First-principles data

NiCo₂RuSi₈ (Cm, No. 8), shear strain of +6.75% between the [001] and [010] directions / SevenNet-0 (machine-learned potential) (remark: doubtful: it relaxed to a cell whose proportions differ from the given one's by over 8%) / strain energy per atom: 4.347 meV per atom / shear stress component: 1.706 GPa
In₂TeSe, ultrathin sheet / HSEsol (remark: doubtful) / electron affinity χ: 4.09 eV
WVC₂ (P6̄m2, No. 187), shear strain of +4.5% between the [11̄00] and [0001] directions / PBE (remark: doubtful: it includes the strain energy of another functional's geometry) / strain energy per atom: 9.669 meV per atom
MoTi (Cmmm, No. 65) / PBEsol / cell volume per atom: 15.4 Å³/atom
Mg₄HgS₃Se₂ (R3m, No. 160) / MACE-MPA-0 (machine-learned potential) / VRH shear modulus G: 15.44 GPa / Hill-averaged Young's modulus: 41.97 GPa / c11: 77.45 GPa / c12: 38.89 GPa / c13: 33.75 GPa / c33: 78.96 GPa
CoCdO₂ (Cmmm, No. 65) / PBE / largest local magnetic moment (spin contribution): 2.454 μB
hexagonal close-packed Ir, under 10 GPa / r²SCAN (remark: without LO-TO splitting) / top zone-centre optical mode: 215 1/cm
WSiC₂ (P6₃mc, No. 186) / PBEsol / density of states N(E) averaged over approximately E_F ± 0.4 eV: 0.439 states/eV per atom
SnCs₂I₆ (Fm3̄m, No. 225), biaxial ε_∥ = -3%, (001) plane / r²SCAN / cell volume per atom: 44.7 Å³/atom; vs lab value: unstrained SnCs2I6 (Fm-3m): volume 43.67 Å³/atom (293 K, diffraction)
Cu₃MgO₄ (P4̄3m, No. 215), under 4 GPa / vdW-DF-cx (remark: doubtful) / cell volume per atom: 11.1 Å³/atom
Ti₂SnBaO₆ (P4/mmm, No. 123) / SevenNet-0 (machine-learned potential) / formation energy from the elements: -2.68 eV atom⁻¹
2H-AlCuO₂ (P6₃/mmc, No. 194), -4.5% strain along the [0001] axis, no transverse cell relaxation / GW (G0W0@PBE) / theoretical direct band gap: 3.540 eV
GaLiSe₂ (Pna2₁, No. 33) / LDA / effective mass of electrons: 0.24 m₀
Ga6P3As2Sb (P3m1) / GFN1-xTB (tight binding) / bulk modulus B: 63 GPa
CoPtCu2 (P4mm) / PBEsol / density of states N(E) averaged over approximately E_F ± 0.2 eV: 0.671 states/eV per atom / average Fermi velocity: 3.596 10⁵ m/s / near-E_F spin polarization: -41.41 % / largest local magnetic moment (spin contribution): 1.642 μB / Drude ħω_p (rms average over x, y and z): 5.524 eV / ab-plane unscreened plasma frequency: 5.664 eV
Mn3AlC (Pm-3m), at 2.5 GPa / PBE / density of states N(E) averaged over approximately E_F ± 0.2 eV: 0.754 states/eV per atom / near-E_F spin polarization: -41.56 % / largest local magnetic moment (spin contribution): 1.210 μB; vs lab value: Mn3AlC (perovskite type, Pm-3m) at ambient pressure: ordered moment 1.25 μB (for Mn)
Hf6Co8Pd7Ga8 (R3m) / PBE / cell volume per atom: 15.7 Å³/atom
ZnHgTe₂ (R3m, No. 160) / LDA / lowest zone-center optical phonon frequency (negative if imaginary): 27.89 1/cm
wurtzite ZnS (P63mc) / LDA / cell volume per atom: 19.0 Å³/atom; vs lab value: volume 19.81 Å³/atom (diffraction)
baddeleyite (ZrO₂), ε_[010] = +0.75%, uniaxial / rigid-ion Morse (force field) / strain energy per atom: 0.633 meV per atom / stress along the uniaxial loading direction (positive for tension): 2.355 GPa
BaO2 (Cmmm) / MACE-MPA-0 (machine-learned potential) (remark: doubtful: it relaxed to a cell whose proportions differ from the given one's by over 8%) / relative total energy (I4/mmm phase taken as zero): 143.9 meV per atom
Cs2ClBr (P4/mmm), +3.6% biaxial strain in the (001) plane / PBE+D3(BJ) / theoretical electronic band gap: 4.46 eV
AlInCu₂O₄ (C2/m, No. 12), biaxial ε_∥ = +1%, (001) plane / AM05 / theoretical electronic band gap: 0.91 eV
ZrLaNO₂ (Pmma, No. 51) / PBEsol (remark: doubtful) / harmonic average of the effective mass of holes over crystal directions: 0.609 m₀